Simulation summary

According to PBEsol0, monoclinic Li8Na7PbS8 (Cm, no. 8) (far pair) has a calculated max. energy gap near EF of 2.130 eV and a calculated E_gap (HOMO-LUMO) of 1.734 eV.

According to r2SCANh, Zn substituting for Hg (site 1 of 4) in Cd3Hg4Te7 (Cm) (1 in 8) has a calculated max. energy gap near EF of 0.755 eV and a calculated E_gap (HOMO-LUMO) of 0.755 eV.

At the r2SCAN+D3(BJ) level, Zn2Ti3O8 (C2/m) shows a calculated max. energy gap near EF of 2.726 eV and a calculated E_gap (HOMO-LUMO) of 2.726 eV.

According to HSE, a neutral O vacancy in MgH4O2At2 (C2/m) (36-atom cell) has a calculated max. energy gap near EF of 3.638 eV and a calculated E_gap (HOMO-LUMO) of 3.638 eV.

At the r2SCAN+rVV10 level, La_Ba in orthorhombic AuBaScSe3 (Cmcm, no. 63) (1 in 6) shows a calculated max. energy gap near EF of 1.107 eV and a calculated E_gap (HOMO-LUMO) of 0.000 eV.

At the GW (G0W0@r2SCAN) level, Va_Te⁰ (site 6 of 6) in triclinic Cd3HgTe6Zn2 (P1, no. 1) (36-atom cell) shows a calculated max. energy gap near EF of 1.904 eV and a calculated E_gap (HOMO-LUMO) of 1.904 eV.

According to LC-ωPBE, a neutral O vacancy (next to 2 Ta and 1 V) in VTaO4 (I41md) (36-atom cell) has a calculated max. energy gap near EF of 5.628 eV, a calculated E_gap (HOMO-LUMO) of 5.628 eV, a M_tot per cell of 14 Bohr magnetons and a largest single-site spin moment (m_max) of 2.182 Bohr magnetons.

At the HSE level, half-Heusler TiPtGe (F-43m) shows a calculated max. energy gap near EF of 1.641 eV and a calculated E_gap (HOMO-LUMO) of 1.641 eV.

At the r2SCAN+rVV10 level, Hg substituting for Al (site 2 of 3) in GaAl5P6 (R3) (1 in 20) shows a calculated max. energy gap near EF of 1.932 eV and a calculated E_gap (HOMO-LUMO) of 0.000 eV.

According to PBE0, Va_Cs⁰ in tetragonal BrCs2N3 (P4/mbm, no. 127) (24-atom cell) has a calculated max. energy gap near EF of 4.982 eV, a calculated E_gap (HOMO-LUMO) of 0.862 eV, a M_tot per cell of 1 Bohr magnetons and a largest single-site spin moment (m_max) of 0.070 Bohr magnetons.

According to HSE, a 2D form of GeP (germanium phosphide) has a calculated max. energy gap near EF of 2.031 eV and a calculated E_gap (HOMO-LUMO) of 2.031 eV.

According to HSE, Pt_Mn in MnNaO6Si2 pyroxene (1 in 4) has a calculated max. energy gap near EF of 2.166 eV, a calculated E_gap (HOMO-LUMO) of 2.166 eV, a M_tot per cell of 13 Bohr magnetons and a largest single-site spin moment (m_max) of 4.357 Bohr magnetons.

Experimentally, Si0.5Ge0.5 (alloy, amorphous) has an optical gap of 1.43 eV (film, hydrogenated a-Si,Ge:H, about 50 at.% Ge, magnetron sputtered, Tauc plot). According to WC, Sn_Si (site 3 of 3) in orthorhombic GeSi (Pmma, no. 51) (1 in 24) has a calculated max. energy gap near EF of 0.305 eV and a calculated E_gap (HOMO-LUMO) of 0.305 eV.

According to DD-PBE0, Ta_Mo in tetragonal Br5MoORb2 (I4mm, no. 107) (1 in 4) has a calculated max. energy gap near EF of 3.683 eV, a calculated E_gap (HOMO-LUMO) of 3.683 eV, a M_tot per cell of 3 Bohr magnetons and a largest single-site spin moment (m_max) of 0.916 Bohr magnetons.

According to DD-RSH-CAM, rhombohedral I6Na2SnSr (R3, no. 146) has a calculated max. energy gap near EF of 4.613 eV and a calculated E_gap (HOMO-LUMO) of 4.613 eV.

Experimentally, SrTiO3 (I4/mcm) has a band gap of 3.22 eV (perovskite, single crystal, 8 K, photoluminescence). At the LDA+U level, tetragonal STO shows a calculated max. energy gap near EF of 2.432 eV and a calculated E_gap (HOMO-LUMO) of 2.432 eV.

At the HSE level, Zn_Al in tetragonal AgAl2CuSe4 (I-42m, no. 121) (25% Zn) shows a calculated max. energy gap near EF of 1.638 eV and a calculated E_gap (HOMO-LUMO) of 0.000 eV.

According to HSE, S_Se⁰ in monoclinic Pb4S2SeTe (C2, no. 5) (32-atom cell) has a calculated max. energy gap near EF of 0.936 eV and a calculated E_gap (HOMO-LUMO) of 0.936 eV.

Experimentally, undoped LiAlSe2 (Pna21) has a band gap of 3.6 eV (powder, optical band gap). According to GGA-PBEsol, Ge substituting for Al in LiAlSe2 (I-42d) (25% Ge) has a calculated max. energy gap near EF of 1.211 eV and a calculated E_gap (HOMO-LUMO) of 0.000 eV.

At the HSE level, H_i⁰ in triclinic BBiS4Sr (P-1, no. 2) (28-atom cell) shows a calculated max. energy gap near EF of 2.212 eV and a calculated E_gap (HOMO-LUMO) of 0.000 eV.

At the HSE level, triclinic CrPSe4 (P-1, no. 2) shows a calculated max. energy gap near EF of 1.383 eV, a calculated E_gap (HOMO-LUMO) of 1.383 eV and a largest single-site spin moment (m_max) of 3.175 Bohr magnetons.

According to HSE, Be_Si⁰ in melilite-type Be2O7SiY2 (48-atom cell) has a calculated max. energy gap near EF of 5.652 eV, a calculated E_gap (HOMO-LUMO) of 0.000 eV, a M_tot per cell of 2 Bohr magnetons and a largest single-site spin moment (m_max) of 0.324 Bohr magnetons.

According to LDA, tetragonal BiCa2OSbSr2 (I4mm, no. 107) has a calculated max. energy gap near EF of 0.712 eV and a calculated E_gap (HOMO-LUMO) of 0.712 eV.

At the HSE level, tetragonal SiSn (I-4, no. 82) shows a calculated max. energy gap near EF of 0.992 eV and a calculated E_gap (HOMO-LUMO) of 0.992 eV.

At the HSE level, H_i⁰ in monoclinic ClCuH3O3Zn (P2_1/m, no. 11) (36-atom cell) (remark: doubtful) shows a calculated max. energy gap near EF of 1.242 eV.

According to mBEEF, Mn_Cu (site 1 of 2) in enargite-type copper thiophosphate (1 in 12) has a calculated max. energy gap near EF of 0.789 eV and a calculated E_gap (HOMO-LUMO) of 0.309 eV.

At the sX-LDA level, orthorhombic AuLaSSrTe2 (Cmcm, no. 63) shows a calculated max. energy gap near EF of 1.121 eV and a calculated E_gap (HOMO-LUMO) of 1.121 eV.

At the evGW@r2SCAN level, Co substituting for Zn in ilmenite-type ZnGeO3 (R-3) (1 in 8) shows a calculated max. energy gap near EF of 3.793 eV and a calculated E_gap (HOMO-LUMO) of 3.793 eV.

According to HSE, Cd_Zn in rhombohedral ZnTiF6 (zinc hexafluorotitanate) (R-3, no. 148) (1 in 4) has a calculated max. energy gap near EF of 6.764 eV and a calculated E_gap (HOMO-LUMO) of 6.764 eV.

When BiBr (C2/m) is measured, the band gap is 0.26 eV (4.2 K, scanning tunnelling spectroscopy away from step edges). According to HSE06+D3(BJ), triclinic BiBr (bismuth monobromide) (P-1, no. 2) has a calculated max. energy gap near EF of 0.999 eV and a calculated E_gap (HOMO-LUMO) of 0.999 eV.

As measured, undoped GaN (cubic, F-43m) has a band gap of 3.23 eV (300 K). At the LDA level, Br_N in zincblende gallium(III) nitride (F-43m, no. 216) (1 in 16) (remark: doubtful: the moment doesn't fit the electron count, so bands are partly filled on this k-mesh) shows a calculated max. energy gap near EF of 0.980 eV and a calculated E_gap (HOMO-LUMO) of 0.000 eV.

According to r2SCAN0, O_S (2-fold site) in rhombohedral NaBS2 (sodium metathioborate) (R-3c, no. 167) (1 in 24) has a calculated max. energy gap near EF of 4.627 eV and a calculated E_gap (HOMO-LUMO) of 4.627 eV.